Computed values

hexagonal BaAlBO₃F₂ in P6̄2c, No. 190, K-for-Ba substitution, 1/6 substitution by DFT-PBEsol => cell length a 4.882 angstrom, unit-cell parameter c 9.407 angstrom, mean distance between the dopant and its 12 nearest neighbours 2.951 angstrom, per-atom volume change ΔV/V0 0.927 %
orthorhombic ordered Hf₀.₅Ti₀.₅O₂ in P2₁2₁2, No. 18 by rev-vdW-DF2 (remark: doubtful: it includes the strain energy of another functional's geometry) => formation energy per atom -3.49 eV/atom [expt.: HfTiO4 (orthorhombic alpha-PbO2 type, disordered, Pbcn): formation enthalpy -2034 kJ/mol (powder, 298 K, oxide-melt solution calorimetry with tabulated oxide enthalpies)]
rhombohedral K₂RbAu₃Sb₂ in R3m, No. 160 by DFT-PBEsol => speed of sound (longitudinal, polycrystalline) 2.208 km s⁻¹, speed of sound (shear waves, polycrystal) 1.136 km s⁻¹, Debye temperature derived from elastic moduli 121.1 K
GeSiO4 in P21 by DFT-r2SCAN => formation energy per atom -2.40 eV/atom
rhombohedral Ti₂Ni₂AlSb in R3m, No. 160, Y-for-Ti substitution (site 1 of 2), 1/8 substitution by DFT-PBEsol => computed largest spacing between adjacent energy levels near the Fermi level 0.442 eV, computed E_LUMO − E_HOMO 0.000 eV
NiTe, slab cut parallel to the (112̄0) plane, about 8 Å thick, with sulfur in place of the outermost tellurium by DFT-PBE => computed band gap 0.00 eV
tetragonal Fe₃Co₂Ni in P4/mmm, No. 123 by LAK => N(E) within ~0.4 eV of EF 0.679 states/eV per atom, spin polarisation in the vicinity of the Fermi level -62.06 %, largest atomic spin magnetic moment 3.158 μ_B
In2GaN3 in Pm, neutral Ga interstitial, 24-atom cell, from the pure elements by vdW-DF-C09 (remark: doubtful: it includes the strain energy of another functional's geometry) => formation energy E_f 5.55 eV
monoclinic AsSbS₃ in C2/m, No. 12 by PET-OMat-S+D3(BJ) (machine-learned potential) => atomic volume 22.6 A^3/atom
Mg3SbAsP4 in P-43m by DFT-PBEsol (remark: doubtful: the cell and its end members may not have kept one structure) => excess enthalpy over a mechanical mixture of P4̄3m Mg₃Sb₂P₄ and P4̄3m Mg₃As₂P₄ -37.56 meV per atom
Ta2NbN3 in P-6, neutral Ta vacancy (6-fold site), 36-atom cell by DFT-PBEsol => average nearest-neighbor outward relaxation at the defect site 0.069 angstrom, maximum host-atom displacement Δr_max 0.105 angstrom
Rh2O3 in R-3c, (0001) surface, 4.6 Å film by optB88-vdW => ionization potential (IP) 5.15 eV